How well do first-principles methods describe KVO(AsO4) (Pna21)?

### Volume
| source | value | notes |
|---|---|---|
| r²SCAN+U | 14.27 Å³/atom | calculated |
| lab | 14.31 Å³/atom | 150 K, diffraction |